| Formula | Space group | Case | Theory | Remark | Result | lab value |
|---|---|---|---|---|---|---|
| ScGe2SbS5 | No. 156 | - | rVV10 | - | hole mass (harmonic mean over directions) 1.302 m_e | - |
| Co-Fe compound CoFe | No. 25 | (001) biaxial strain, ε = -3% | MEAM (force field) | - | energy relative to the unstrained cell 28.40 meV/atom; mean in-plane stress, positive in tension -14.12 GPa | - |
| Sn2Pb6Se5Te3 | No. 6 | - | rVV10 | - | formation energy -0.47 eV/atom | - |
| Be2Pb2As3P | No. 160 | - | DFT (PBEsol) | - | formation energy 0.10 eV/atom | - |
| K2Ca2AsP | P4mm | - | PBE0@PBE | - | calculated band gap 2.76 eV | - |
| SrGeN2 | P4/nmm | - | DFT (PBE) | doubtful | density of states within about 0.2 eV of the Fermi level 0.164 states/eV per atom | - |
| gallium vanadium nitride (Ga3V3N8) | No. 174 | uniaxially strained by +1.6% along [11-20] | DFT (PBEsol) | doubtful: the gap is so narrow that the bands may be crossed or inverted | calculated smallest direct gap 0.612 eV | - |
| PtNi7Ge7Si | No. 8 | under biaxial strain of +1.6% in the (001) plane, other dimensions fixed | DFT (PBEsol) | - | density of states within about 0.4 eV of the Fermi level 0.329 states/eV per atom; energy relative to the unstrained cell 6.934 meV/atom; mean in-plane stress, positive in tension 4.853 GPa | - |
| Pt-Al compound Pt2Al3 | No. 164 | - | DFT (LDA) | - | calculated band gap 0.00 eV | - |
| HfW2CN2 | No. 156 | - | DFT (PBEsol) | - | volume 10.6 Å³/atom | - |
| GeSnSSe3 | - | atomically thin sheet | DFT (PBE) | doubtful | ionization potential 5.91 eV | - |
| potassium osmium molybdenum oxide (K2OsMoO6) | No. 123 | - | DFT (r2SCAN) | - | volume 11.9 Å³/atom | - |
| mercury telluride (HgTe) | No. 216 | - | BLYP | - | volume 39.2 Å³/atom | volume 34.01 Å³/atom (diffraction) |
| YGaO3 | R3c | - | DFT (PBE) | - | formation energy -2.64 eV/atom | - |
| HfSSe | C2/m | - | optB86b-vdW | - | hole mass (harmonic mean over directions) 0.273 m_e | - |
| tungsten titanium oxide (WTiO4) | No. 65 | - | DFT (LDA) | - | density of states within about 0.2 eV of the Fermi level 0.616 states/eV per atom | - |
| indium aluminum nitride (In5AlN6) | No. 8 | uniaxially strained by +0.75% along [100] | DFT (PBEsol) | - | volume 14.6 Å³/atom | - |
| zincblende AlP | - | [110] axis strained by +1.6%, remaining dimensions unchanged | DFT (PBE) | - | mean electronic relative permittivity 8.111; long-wavelength refractive index (mean over directions) 2.848 | unstrained AlP (F-43m): refractive index 3.027; unstrained AlP (zinc-blende, F-43m): electronic permittivity 7.5 |
| Se | No. 12 | - | PBE+D2 | - | calculated band gap 0.00 eV | Se (trigonal): band gap 1.8 eV (300 K, direct) |
| CsH2PO3Te | No. 8 | - | DFT (PBEsol) | without LO-TO splitting | highest zone-center phonon 2422 cm-1 | - |
| iridium nickel silicide (Ir3NiSi4) | No. 146 | - | MACE-MPA-0 (machine-learned potential) | - | elastic constant C44 70.71 GPa | - |
| Bi2O2Se | No. 139 | - | AM05 | - | volume 18.9 Å³/atom | volume 18.49 Å³/atom (diffraction) |
| LaGe2TaO8 | No. 119 | - | DFT (PBE) | - | shear modulus (Hill average) 62.78 GPa; Young's modulus (Hill average) 167.1 GPa; elastic constant C11 288.9 GPa; elastic constant C12 52.44 GPa; elastic constant C13 113.0 GPa | - |
| Ga3AlPAs3 | No. 8 | (010) biaxial strain, ε = +2.4% | PBEsol+D3 | - | hole mass (harmonic mean over directions) 0.117 m_e | - |
| Ag6AlSn | Pmm2 | - | MACE-MPA-0 (machine-learned potential) | - | bulk modulus 74 GPa | - |
| ordered RuGe0.25Si0.75 | No. 146 | - | optB88-vdW | - | formation energy -0.41 eV/atom | - |
| GeZrO4 | No. 125 | - | DFT (PBE) | doubtful | hole mass (harmonic mean over directions) 2.157 m_e | - |
| Y2AlInN4 | I-4m2 | - | PET-MAD-S 1.6 (machine-learned potential) | without LO-TO splitting | highest zone-center phonon 608 cm-1 | - |
| Pb5S2Se2Te | No. 107 | I4mm-ordered, unlike-pair fraction 60% | DFT (PBEsol) | - | volume 28.6 Å³/atom | - |
| TiSnSi2O8 | No. 59 | - | rigid-ion Morse (force field) | - | volume 9.8 Å³/atom | - |
| zinc oxide (ZnO) | No. 216 | (111) biaxial strain, ε = +1.5% | PET-OMat-S (machine-learned potential) | - | lowest optical phonon at the zone centre (negative if imaginary) 346.6 cm⁻¹ | - |
| strontium tin hafnium oxide (SrSnHf2O6) | No. 123 | - | r2SCAN0 | - | calculated smallest direct gap 5.181 eV | - |